| Compound | Space group | Case | Functional | Remark | Result | experiment |
|---|---|---|---|---|---|---|
| Sr3IrO6 | #225 | - | DFT-PBEsol | - | magnetic moment 0.2 μB per atom | - |
| Ti3S2Te4 | #156 | - | HSE06+D3(BJ) | - | density of states within about 0.2 eV of the Fermi level 0.206 states/eV per atom | - |
| Ti4GaS8 | F-43m | - | DFT-PBEsol | - | formation energy -1.3 eV per atom | - |
| ordered Ba0.5Ca0.5Mn4As2 | #10 | - | DFT-PBEsol | doubtful: the cells may be in different spin or electronic states, so their differences needn't come from the stated change | density of states within about 0.4 eV of the Fermi level 0.778 states/eV per atom; spin polarisation near the Fermi level 20.25 %; largest spin moment on one atom 2.282 μB | - |
| MnPt2Se6 | #12 | AFM stacking of FM (010) layers | r²SCAN+rVV10 | - | density 7.581 g/cm³; mean distance to the nearest neighbour 2.500 Å | - |
| BaPd2S4 | #11 | -0.8% isotropic strain within the (001) plane | DFT-r2SCAN | - | volume 22 Å³ per atom | - |
| AuCuBi2O2Se2 | #115 | - | revTPSS | doubtful: it includes the strain energy of another functional's geometry | formation energy -0.6 eV per atom | - |
| Ba2Ag2ZnO2Te2 | #139 | - | r²SCAN+D3(BJ) | - | formation energy -1.5 eV per atom | - |
| ZrGeSi4N8 | #82 | - | BEEF-vdW | - | electron effective mass 0.46 electron masses | - |
| C6H6Al2F2O4 | P-1 | - | SevenNet-0+D3(BJ) (machine-learned potential) | - | lowest optical phonon at the zone centre (negative if imaginary) 68.15 cm⁻¹ | - |
| HgTl2PbBr4 | #12 | -1.5% isotropic strain within the (100) plane | DFT-r2SCAN | - | lattice constant a 14.16 Å; lattice constant b 4.463 Å; lattice constant c 9.315 Å; density 6.870 g/cm³; mean distance to the nearest neighbour 3.130 Å; shortest distance from Hg to its first shell of neighbours 3.520 Å | - |
| Fe2Pd3 | #63 | parallel spins | DFT-PBEsol | - | density of states within about 0.4 eV of the Fermi level 0.906 states/eV per atom; spin polarisation near the Fermi level -64.60 %; largest spin moment on one atom 2.958 μB | - |
| BaAu2SiS3Se | #1 | P1 ordering, 40% unlike pairs | DFT-HSE06 | - | density 5.910 g/cm³; mean distance to the nearest neighbour 2.346 Å; lattice constant a 6.516 Å; lattice constant b 6.530 Å; lattice constant c 10.31 Å | - |
| NbCoCu4 | #216 | -1.5% isotropic strain within the (001) plane | HSEsol | - | theoretical band gap 0.0 eV | - |
| LaRuAuGa2 | P4/nmm | - | DFT-HSE06 | - | density of states within about 0.2 eV of the Fermi level 0.584 states/eV per atom | - |
| Ir2PtNiSi4 | #38 | in the Co2PtNiSi4 lattice | OFR2 | - | density of states within about 0.2 eV of the Fermi level 0.312 states/eV per atom | - |
| WNiGa | #65 | - | DFT-r2SCAN | - | density 12.77 g/cm³; mean distance to the nearest neighbour 2.522 Å; lattice constant a 3.984 Å; lattice constant b 10.37 Å; lattice constant c 3.932 Å; mean distance from the Ga site to its 13 nearest neighbours 2.740 Å | - |
| AgTlO2 | #166 | under biaxial strain of +3.6% in the (11-20) plane, other dimensions fixed | DFT-r2SCAN | - | mean distance to the nearest neighbour 2.184 Å; shortest distance from Ag to its first shell of neighbours 2.140 Å; longest distance from Ag to its first shell of neighbours 2.140 Å | - |
| ordered Mg4Ag3Al0.5In0.5 | #139 | - | DFT-r2SCAN | - | density of states within about 0.4 eV of the Fermi level 0.281 states/eV per atom | - |
| ε1-Cu3Ge | Pmmn | -1% biaxial strain in the (001) plane | PET-MAD-S 1.6 (machine-learned potential) | - | energy relative to the unstrained cell 1.376 meV/atom; mean in-plane stress, positive in tension -1.819 GPa | - |
| C5H9NO3S | P1 | at 1.5 GPa | rVV10 | without LO-TO splitting | highest zone-center phonon 3339 cm⁻¹ | C5H9NO3S (P1) at ambient pressure: highest zone-centre phonon 3390 cm⁻¹ (FTIR) |
| SrLa2Cu3Ag3 | P-62m | +0.8% uniaxial strain along [11-20] | DFT-r2SCAN | - | lattice constant a 7.836 Å; lattice constant c 3.921 Å; density 6.961 g/cm³; mean distance to the nearest neighbour 2.810 Å; shortest distance from La to its first shell of neighbours 3.240 Å; longest distance from La to its first shell of neighbours 3.294 Å | - |
| V3Ge | #63 | - | DFT-r2SCAN | - | theoretical band gap 0.0 eV | V3Ge (Pm-3n): band gap 0 eV (a metal, no gap) |
| diarsenic trioxide | #11 | - | r²SCAN+D3(BJ) | - | mean distance from the As site to its 3 nearest neighbours 1.804 Å | - |
| CuAlF6 | #147 | - | SevenNet-l3i5 (machine-learned potential) | - | shear modulus (Hill average) 41.10 GPa; Young's modulus (Hill average) 88.73 GPa; highest zone-centre vibration of the computed cell 651.9 cm⁻¹; energy relative to the R-3 order -40.88 meV/atom; Poisson's ratio (Hill average) 0.080; longitudinal speed of sound in a polycrystal 5.021 km/s | - |
| BaMgCu2P2 | P-3m1 | +3% biaxial strain in the (10-10) plane | v2-sregTM | - | theoretical band gap 0.0 eV | - |
| Ba3Zn2Sn2Pb2 | Cm | - | DFT-r2SCAN | - | density of states within about 0.2 eV of the Fermi level 0.235 states/eV per atom | - |
| ZrMoWN3 | #44 | - | PBEsol+DMFT | - | largest lasting moment of a d shell in the paramagnet 0.157 μB; largest instantaneous moment of a d shell 1.687 μB; mass enhancement of the quasiparticles 1.086 | - |
| ReSeTe | - | 2D slab | r²SCAN+rVV10 | - | work function 4.5 eV | - |
| VFe3 | #221 | - | DFT-r2SCAN | doubtful | volume 12 Å³ per atom | - |
| ordered Si1.5Ge0.5C | #8 | - | DFT (LDA) | doubtful: it includes the strain energy of another functional's geometry | formation energy 0.2 eV per atom | - |
| ordered InP0.5Sb0.5 | #156 | - | WC | doubtful: it includes the strain energy of another functional's geometry | formation energy -0.1 eV per atom | - |